Calculated properties

* SiSn in I2$_1$2$_1$2$_1$: PBEsol volume 26.6 Å³/atom
* Ru$_4$GeSi in P4/mmm: LDA volume 14.6 Å³/atom
* HfAg$_2$ in P4/nmm, P = 2.5 GPa: TM volume 18.1 Å³/atom
* YScGe in P4/nmm: r2SCAN volume 23.2 Å³/atom
* Ba$_2$MgInZn$_2$Ga$_4$ in C222, -1% equibiaxial strain in (001): r2SCAN volume 23.4 Å³/atom
* Al5AsSb4 in R3m, at 3 GPa: HSE06 volume 26.8 Å³/atom
* ZnCd5O6 in R32: OFR2 volume 14.7 Å³/atom
* Ti4HfC4 in I4/m: HSE06 volume 11.7 Å³/atom
* CdZn2Se3 in Imm2: PET-MAD-S 1.6+D3(BJ) (machine-learned potential) volume 24.2 Å³/atom
* LiHg2BSe4 in I-4, +1.5% biaxial strain in the (001) plane: WC volume 23.0 Å³/atom
* RhPt$_5$ in P2/m: r2SCAN volume 15.0 Å³/atom
* BeCu2GeSe4 in I-42m: HISS volume 20.2 Å³/atom
* Ag$_2$ScBSe$_4$ in I$\bar{4}$: AM05 volume 22.7 Å³/atom
* RbCsAu4P2 in I-4m2: TM volume 31.3 Å³/atom
* Mg$_2$Hg$_4$Se$_5$S in Cm: HSE06 volume 27.7 Å³/atom
* HfWCu in P4/nmm: PET-MAD-S 1.6 (machine-learned potential) volume 16.2 Å³/atom
* In2Se in P-3m1, -0.5% biaxial strain in the (11-20) plane: HSE06 volume 27.9 Å³/atom
* Hf$_2$CuIn in P4/mmm: LDA volume 17.8 Å³/atom
* alpha-quartz silicon(IV) oxide in P3$_2$21, -1% equibiaxial strain in (0001): r2SCAN volume 12.4 Å³/atom; vs measured: unstrained SiO2 (P3121): volume 12.62 Å³/atom (diffraction)
* TlAlF4 in P4/mmm: HSE06 volume 14.4 Å³/atom; vs measured: volume 14.23 Å³/atom (diffraction)
* Ag$_2$CdGeSeTe$_3$ in Cm, under uniaxial strain of -1% in the [100] direction: r2SCAN volume 30.6 Å³/atom
* In$_3$GaAlN$_5$ in R3m, +3% equibiaxial strain in (10$\bar{1}$0): PET-OMat-S (machine-learned potential) volume 14.6 Å³/atom
* D022 NbAl3 in I4/mmm: revTPSS volume 15.7 Å³/atom
* Na$_4$Be$_4$AsP$_3$ in I4mm, P = 6 GPa: PBEsol volume 14.5 Å³/atom
* V$_2$Cu$_3$Zn in P4/mmm: r²SCAN+rVV10 volume 12.2 Å³/atom
* TbRu2B2 in No. 139: HSEsol volume 14.4 Å³/atom
* ZnInAsSe in R3m, +0.5% biaxial strain in the (0001) plane: PBEsol volume 25.6 Å³/atom
* In$_5$GaAs$_3$PSb$_2$ in P1: r²SCAN+D3(BJ)-ATM volume 28.7 Å³/atom
* V5Zn in Cmmm: HSE03 volume 13.3 Å³/atom
* Mg$_7$Zn in Fm$\bar{3}$m: PBEsol+D3 volume 20.6 Å³/atom
* Rb$_2$CaMgF$_6$ in Fm$\bar{3}$m, P = 4.5 GPa: LDA volume 13.6 Å³/atom
* Sr$_3$Mg$_2$Cu$_2$As$_4$ in P$\bar{3}$m1: vdW-DF3-opt1 volume 22.9 Å³/atom